DFT results

compound	symmetry	case	functional	remark	result	experimental value
cyclohexaselenium (elemental selenium)	-	-	DFT (LDA)	-	volume 23.5 Å3/atom	volume 27.51 Å³/atom (diffraction)
Ge6 Pb1 Si1	P3m1	-	PET-MAD-S 1.6 (machine-learned potential)	-	enthalpy of formation 0.14 eV/atom	-
Cl6 Li1 Rb1 Sn1	P312	biaxially strained by -1.6% in the (0001) plane	DFT-r2SCAN	without LO-TO splitting	maximum zone-center phonon frequency (no LO-TO splitting) 327 cm⁻¹	-
Mg1 S2 Se1 Te1 Zn3	Pm	-	DFT-PBEsol	-	calculated energy band gap 0.69 eV	-
wurtzite GaP	P63mc	+1.5% biaxial strain in the (11-20) plane	rMS-RPBEl	-	calculated minimum vertical band gap 1.595 eV	GaP (P63mc): band gap 2.19 eV (nanostructure, film, 10 K, photoluminescence excitation)
Cs2NaAsBr6	Fm-3m	-	WC	-	volume 32.6 Å3/atom	-
Ba1 F6 Th1	Fm-3m	-	DFT-PBEsol	-	static relative permittivity 5.3	-
Al1 S2 Sn1	R-3m	-	PET-OMAD-S (machine-learned potential)	-	enthalpy of formation -0.80 eV/atom	-
Cu2 La4 Li1 Si4 Zn1	Imm2	-	HSEsol	-	volume 21.5 Å3/atom	-
ZnSe	R3m	-	DFT-HSE06	-	calculated minimum vertical band gap 2.475 eV	ZnSe (cubic, F-43m): band gap 2.8 eV
gallium(III) arsenate (GaAsO4)	Cmmm	-	DFT-HSE06	-	calculated energy band gap 2.74 eV	-
silicon ditelluride (SiTe2)	Ibam	-	DFT (LDA)	-	volume 31.5 Å3/atom	-
Al4 As1 S3	I4/mmm	-	DFT-PBEsol	-	volume 17.0 Å3/atom	-
Hg1 Mg2 Te5 Zn2	R3m	-	PET-OMat-S (machine-learned potential)	-	elastic stiffness constant C44 12.40 GPa; VRH Poisson's ratio 0.324; vL (polycrystal) 3.298 km/s; vt (polycrystal) 1.684 km/s; Debye temperature from elastic constants 175.2 K	-
Ag1 Pd1 Sc1	P63/mmc	-	SevenNet-0 (machine-learned potential)	without LO-TO splitting	maximum zone-center phonon frequency (no LO-TO splitting) 171 cm⁻¹	-
Al3 Ru2	P-3m1	-	DFT-r2SCAN	-	lowest ω_opt(Γ) (< 0 if imaginary) 151.7 cm⁻¹	-
Mo2 Ni6 Ru3 W1	C2/m	biaxially strained by -3.6% in the (001) plane	vdW-DF2	-	mean density of states in a window of roughly ±0.4 eV centred on EF 0.978 states/eV per atom; total energy per atom referenced to zero strain 51.82 meV/atom; average in-plane normal stress (+ tensile, − compressive) -17.80 GPa	-
Cu1 Hf1 Pd1 Pt1	I-4m2	biaxially strained by +1.6% in the (001) plane	MACE-MPA-0 (machine-learned potential)	-	total energy per atom referenced to zero strain 4.872 meV/atom; average in-plane normal stress (+ tensile, − compressive) 2.971 GPa	-
orthorhombic tridymite (silicon(IV) oxide)	C2221	ε_[100] = +1.6%, uniaxial	DFT-PBEsol	-	total energy per atom referenced to zero strain 0.631 meV/atom; uniaxial stress σ (positive in tension) 0.877 GPa	-
In1 Ni2 Pd1 Sb1	P3m1	-	DFT-r2SCAN	-	volume 16.4 Å3/atom	-
CaPtSi	P4/nmm	-	MACE-MPA-0 (machine-learned potential)	-	elastic stiffness constant C44 38.22 GPa; VRH Poisson's ratio 0.339; vL (polycrystal) 3.913 km/s; vt (polycrystal) 1.931 km/s; Debye temperature from elastic constants 235.1 K	-
Al1 As3 Ga3 P1	R3m	biaxially strained by -2.4% in the (11-20) plane	DFT-r2SCAN	-	volume 21.4 Å3/atom	-
CuPt-type InGaP2	-	-	DFT-r2SCAN	-	volume 23.0 Å3/atom	-
rhombohedral graphite (carbon)	R-3m	biaxially strained by -1.6% in the (0001) plane	rev-vdW-DF2	-	volume 8.4 Å3/atom	unstrained C (R-3m): volume 8.74 Å³/atom (diffraction)
C2 Ge1 Si9	Pmm2	ε_[100] = +2.4%, uniaxial	DFT-PBEsol	-	volume 16.5 Å3/atom	-
Ag3 Te2	P-3m1	-	DFT-HSE06	-	lowest ω_opt(Γ) (< 0 if imaginary) 63.97 cm⁻¹	-
Co3 Fe2 Si1	P-3m1	-	DFT-r2SCAN	-	calculated energy band gap 0.00 eV	-
C3 Mo1 Zr2	P3m1	-	WC	-	volume 14.7 Å3/atom	-
Pb3Ge5	Amm2	+2.25% biaxial strain in the (010) plane	DFT-HSE06	-	volume 30.2 Å3/atom	-
Al2GeS	I-42d	-	PBEsol+D3(BJ)	doubtful: it includes the strain energy of another functional's geometry	enthalpy of formation -0.39 eV/atom	-
Al1 Ca2 Ga1	R3m	-	r2SCAN+D3(BJ)	doubtful: differences from other cells or methods may come from unequal k-meshes, smearings or other settings; without LO-TO splitting	maximum zone-center phonon frequency (no LO-TO splitting) 353 cm⁻¹	-
Gd3 In3 Pd2 Rh4	Imm2	-	HISS	-	volume 18.7 Å3/atom	-